Calculated properties

Task: estimate the r²SCAN+rVV10 result for Ge2SeTe [Pm].
Answer: volume per atom 26.9 Å³/atom

Q: What does SevenNet-0 (machine-learned potential) give for CoIr₂Nb [Ama2]?
A: The volume per atom is 14.3 Å³/atom.

Task: estimate the vdW-DF2 result for LiNCO [R3m].
Answer: volume per atom 11.2 Å³/atom

Task: estimate the r2SCAN result for TaLaO₄ [I4₁/a] (at 5 GPa).
Answer: volume per atom 13.6 Å³/atom
Experimentally, TaLaO4 (Cmc21) at ambient pressure has a volume of 13.72 Å³/atom (diffraction).

Task: estimate the r2SCAN result for Heusler SnCuNi₂ (at 4 GPa).
Answer: volume per atom 12.7 Å³/atom
In experiments on SnCuNi2 (Fm-3m) at ambient pressure, the volume is 13.05 Å³/atom (diffraction).

Q: What does HSE06 give for ZnLaMg₂As₃ [P6₃/mmc]?
A: The volume per atom is 24.7 Å³/atom.

Task: estimate the HSE12s result for Nb2V3Mo2 [R-3m] (remark: doubtful: this method may have relaxed the cell to another structure than the given one).
Answer: volume per atom 15.0 Å³/atom

Q: What does r2SCAN give for Sc2Rh4ZnIn [R-3m]?
A: The volume per atom is 15.6 Å³/atom.

Q: What does SevenNet-l3i5 (machine-learned potential) give for Co₃N [P6₃22] ((101̄0) biaxial strain, ε = -1.6%)?
A: The volume per atom is 9.8 Å³/atom.

Task: estimate the r2SCAN result for In₃Ti₅ [P6₃/mcm].
Answer: volume per atom 19.2 Å³/atom

Task: estimate the r2SCAN result for Mo3Fe [Pm-3n].
Answer: volume per atom 14.7 Å³/atom

Task: estimate the PBEsol result for VTe [Cmcm] ([100] axis strained uniaxially by -1.2%).
Answer: volume per atom 20.7 Å³/atom
Measurements on unstrained VTe (P63/mmc) find a volume of 20.61 Å³/atom (diffraction).

Q: What does AM05 give for ZnPdY₂ [P4/mmm]?
A: The volume per atom is 21.3 Å³/atom.

Q: What does r2SCAN give for SnC₉Si₂ [P4̄m2] ([110] axis strained uniaxially by +2.4%)?
A: The volume per atom is 8.8 Å³/atom.

Task: estimate the SCAN result for TaGaBa₂O₆ [Fm3̄m].
Answer: volume per atom 13.1 Å³/atom

Q: What does PBEsol give for famatinite Cu₃SbS₄ ([110] axis strained uniaxially by +0.8%)?
A: The volume per atom is 19.0 Å³/atom.
In the lab, unstrained Cu3SbS4 (I-42m) shows a volume of 19.55 Å³/atom (diffraction).

Q: What does HSE06 give for Y₂AsTe [R3̄m]?
A: The volume per atom is 26.7 Å³/atom.

Q: What does HSE06 give for AuAgK₂Se₂ [P6̄m2]?
A: The volume per atom is 27.9 Å³/atom.

Q: What does SevenNet-0 (machine-learned potential) give for Y₃P₂Bi [P3̄m1] (at 2 GPa)?
A: The volume per atom is 24.6 Å³/atom.

Task: estimate the AM05 result for L10 IrNb.
Answer: volume per atom 15.5 Å³/atom
Experimentally, it has a volume of 15.68 Å³/atom (diffraction).

Task: estimate the vdW-DF2 result for C₁₆H₂Br₂F₁₀N₄ [P1̄] (at 4 GPa).
Answer: volume per atom 10.8 Å³/atom
When C16H2Br2F10N4 (P-1) at ambient pressure is measured, the volume is 12.45 Å³/atom (100 K, diffraction).

Task: estimate the PET-MAD-S 1.6+D3(BJ) (machine-learned potential) result for AlWO₄ [C2/m] ((100) biaxial strain, ε = +1%).
Answer: volume per atom 9.9 Å³/atom
In experiments on unstrained AlWO4 (C2/m), the volume is 9.78 Å³/atom (diffraction).

Q: What does PBEsol give for chalcopyrite GaAgSe₂?
A: The volume per atom is 24.5 Å³/atom.
In experiments on GaAgSe2 (I-42d), the volume is 24.42 Å³/atom (diffraction).

Task: estimate the MACE-MPA-0 (machine-learned potential) result for BiHfCa₂O₆ [R3].
Answer: volume per atom 14.4 Å³/atom